Simulation summary

Calculations on ZrSiC2 (P3m1) with PET-MAD-S 1.6 (machine-learned potential) yield a formation energy of -0.16 eV per atom. With LDA, we obtain for Al$_3$As$_2$Sb (I-4m2) (-2% biaxial strain in the (001) plane) a volume of 23.7 Å³ per atom. Calculations on Cd$_2$Zn$_6$S$_5$Se$_3$ (P3m1) (+1.5% biaxial strain in the (11-20) plane, other dimensions held) with PBE yield a hole mass (harmonic mean over directions) of 0.381 m_e. With RPBE, we obtain for CuTiSn (P63mc) (remark: doubtful: it includes the strain energy of another functional's geometry) a formation energy of -0.16 eV per atom. With PBE, we obtain for HfZrC$_2$ (P4/mmm) (-0.5% uniaxial strain along [001]) a volume of 12.8 Å³ per atom. With MACE-MPA-0 (machine-learned potential), we obtain for CdZn$_2$HgSe$_2$Te$_2$ (Cmm2) (+6.75% shear strain between [010] and [100]) an energy relative to the unstrained cell of 4.071 meV/atom and a shear stress of 0.644 GPa. Calculations on Ga2BP3 (Imm2) with PBEsol yield a hole mass (harmonic mean over directions) of 0.240 m_e. With PBEsol, we obtain for FeRu (P4/mmm) (-0.5% uniaxial strain along [100]) (remark: doubtful) a volume of 11.7 Å³ per atom. Calculations on barium metasilicate (Amm2) with PBEsol yield a lattice constant a of 3.192 Å, a lattice constant b of 6.334 Å, a lattice constant c of 6.505 Å, a density of 5.389 g/cm³ and a mean distance to the nearest neighbour of 1.863 Å. As measured, BaSiO3 (P212121) has a density of 4.4 g/cm³. With PBE, we obtain for beta-NiZn (Pm-3m) (remark: without LO-TO splitting) a highest zone-center phonon frequency of 236 cm⁻¹. Calculations on hexagonal indium(III) nitride with PBE yield an elastic constant C44 of 46.34 GPa, a Poisson's ratio (Hill average) of 0.310, a Vickers hardness (empirical estimate) of 7.919 GPa, a longitudinal speed of sound in a polycrystal of 5.384 km/s, a transverse speed of sound in a polycrystal of 2.827 km/s and an elastic Debye temperature of 371.2 K. Experiment gives it a Vickers hardness of 11.2 GPa and a Debye temperature of 660 K (wurtzite, calorimetric, calorimetry). Experiment gives InN (P63mc) a C44 of 55 GPa (film, grazing-incidence inelastic x-ray scattering). With PBE+U, we obtain for MnGa$_4$O$_7$ (Cmcm) a volume of 13.3 Å³ per atom. Calculations on Ca$_2$TiSiO$_6$ (Fm-3m) with rigid-ion Morse (force field) yield a volume of 10.5 Å³ per atom. Experimentally, it has a volume of 10.17 Å³/atom (diffraction). Calculations on Ge$_2$N$_2$O (Cmc2$_1$) (-3.6% biaxial strain in the (100) plane) with PBEsol yield a calculated smallest direct gap of 2.864 eV. With SCAN, we obtain for SnSiGe$_2$ (R3m) (remark: doubtful) a density of states within about 0.2 eV of the Fermi level of 0.038 states/eV per atom. With PBEsol, we obtain for titanium orthosilicate (P2) (+3% biaxial strain in the (100) plane) a longest distance from O to its first shell of neighbours of 1.816 Å and a strain normal to the (100) plane of -0.491 %.